Within r2SCAN, Cd₂TeSe in P4̄m2, No. 115 is found to have a volume of 32.0 Å³/atom.

Within SevenNet-0 (machine-learned potential), KInC2O6 in R-3 is found to have a formation energy of -1.66 eV/atom.

Within WC, Sr₂LiNS in P4/mmm, No. 123 is found to have a calculated band gap of 0.18 eV.

Within SevenNet-l3i5 (machine-learned potential), wolframite-type nickel tungsten oxide (-3% biaxial strain in the (100) plane) (remark: not the ground state) is found to have a volume of 10.9 Å³/atom. As measured, unstrained NiWO4 (P2/c) has a volume of 10.65 Å³/atom (diffraction).

Rh₂CaO₆ in P3̄1m, No. 162 was studied in r2SCAN (remark: doubtful), where its bulk modulus equals 110 GPa.

Within SCAN, Ag₂Ba₂SeTeCl₂ in P4mm, No. 99 (remark: doubtful: it includes the strain energy of another functional's geometry) is found to have a formation energy of -1.67 eV/atom.

Zn₅MgO₆ in P3̄m1, No. 164 was studied in HSE06, where its volume equals 9.7 Å³/atom.

Sn₂GaAlBa in I4̄m2, No. 119 was studied in r2SCAN, where its calculated band gap equals 0.00 eV.

Ba2AuSb in Fm-3m was studied in HSE06, where its calculated band gap equals 0.98 eV.

Pt₂LaSrSb₂ in P3̄m1, No. 164 was studied in r2SCAN+rVV10, where its formation energy equals -1.21 eV/atom.

MoLaN₃ in Pmc2₁, No. 26 was studied in r2SCAN, where its electron effective mass equals 0.60 m_e.

bismuth oxytelluride in I4/mmm, No. 139 (+1.6% biaxial strain in the (001) plane) was studied in PBEsol, where its volume equals 20.2 Å³/atom.

Within PBEsol, Sn₂Al₃RuSc₃ in P6̄2m, No. 189 (remark: doubtful) is found to have a resistivity from phonons at 300 K (in the basal plane) of 68.77 μΩ cm, a resistivity from phonons at 300 K (along c) of 47.98 μΩ cm, an electron-phonon coupling constant λ of 0.245 and an electrons' mean free path at 300 K of 6.454 nm.

Within PBEsol, Ag₃Sc₂ in I4/mmm, No. 139 is found to have a calculated band gap of 0.00 eV.

NiCuV in P6̄m2, No. 187 (on the lattice of VPtNi) was studied in r2SCAN, where its mean distance to the nearest neighbour equals 2.462 Å and its mean distance from the Cu site to its 14 nearest neighbours equals 2.705 Å.

Within LDA, MgBa₂S₃ in P3̄m1, No. 164 is found to have a volume of 25.9 Å³/atom.